First-principles data

Task: estimate the r²SCAN linear response result for L12 FeNi3 [Pm-3m] (transition: Curie).
Answer: Curie temperature TC in the mean-field approximation (linear-response method) 1741 K, Weiss constant θ from linear-response Jij 1741 K and linear-response magnon bandwidth W 247 meV

Task: estimate the r²SCAN linear response result for L21 Co2MnSi (transition: Curie).
Answer: Curie temperature TC in the mean-field approximation (linear-response method) 1565 K, Weiss constant θ from linear-response Jij 1274 K, linear-response magnon bandwidth W 797 meV and linear-response spin-wave stiffness constant 738 meV Å²
Experimentally, it has a Curie-Weiss temperature of 1044 K and a spin stiffness of 466 meV Å² (from 5 to 400 K, from magnetisation by Bloch's law, on a single crystal).

Q: What does r²SCAN linear response give for MgFe2Ir4Al [P4/mmm] (transition: Curie)?
A: The Curie temperature TC in the mean-field approximation (linear-response method) is 1011 K, the Weiss constant θ from linear-response Jij is 1011 K, the linear-response magnon bandwidth W is 142 meV and the linear-response spin-wave stiffness constant is 526 meV Å².

Task: estimate the r²SCAN+U linear response result for La2NiCoO6 [P2_1/c] (transition: Curie).
Answer: Curie temperature TC in the mean-field approximation (linear-response method) 606 K, Weiss constant θ from linear-response Jij 594 K, linear-response magnon bandwidth W 454 meV and linear-response spin-wave stiffness constant 422 meV Å²